First-principles data

Calculations on Ca2Mg3FeAs4 (space group P3m1) with r²SCAN yield a net magnetic moment μ of 0.0 μ_B/atom.
With r²SCAN, we obtain for trigonal Cr1 F4 K6 Mo1 O7 (space group #156) a net magnetic moment μ of 0.0 μ_B/atom.
With r²SCAN, we obtain for BaLaMgO2(BO3) (space group P4bm) a net magnetic moment μ of 0.0 μ_B/atom.
As measured, Mn2NiSn (alloy, Fm-3m) has a saturation moment per atom of 0.7 μB (3 K, SQUID M(H) extrapolated from 7 T to zero field). Calculations on Mn2NiSn (space group F-43m) with r²SCAN yield a net magnetic moment μ of 0.1 μ_B/atom.
Calculations on tetragonal manganous oxide (MnO) (space group #136) with PBE+U yield a net magnetic moment μ of 0.0 μ_B/atom.
Calculations on BaCrS2 (space group P4/nmm) with r2SCANh yield a net magnetic moment μ of 0.0 μ_B/atom.
Calculations on cubic nickel oxide (Ni7O8) (space group #225) with r²SCAN yield a net magnetic moment μ of 0.0 μ_B/atom.
With r²SCAN, we obtain for tetragonal F1 Mn1 Nd1 Si1 (space group #129) (remark: 4f moments left out) a net magnetic moment μ of 0.0 μ_B/atom.
With r²SCAN, we obtain for LaMnSiF (space group P4/nmm) a net magnetic moment μ of 0.0 μ_B/atom.
Calculations on tetragonal barium iron arsenide (BaFe2As2) (space group #139) with r²SCAN yield a net magnetic moment μ of 0.0 μ_B/atom.
In experiments on Ni2MnSn (Fm-3m), the saturation moment per atom is 1.012 μB (saturation magnetisation). With r²SCAN, we obtain for Heusler Ni2MnSn (space group #225) a net magnetic moment μ of 1.1 μ_B/atom.
With r2SCAN+U, we obtain for hexagonal ferric fluoride (FeF3) (space group #182) a net magnetic moment μ of 0.0 μ_B/atom.
Calculations on tetragonal Mn6Co4Ga2Al3 intermetallic (space group #139) with r²SCAN (remark: the magnetic order is undecided) yield a net magnetic moment μ of 0.3 μ_B/atom.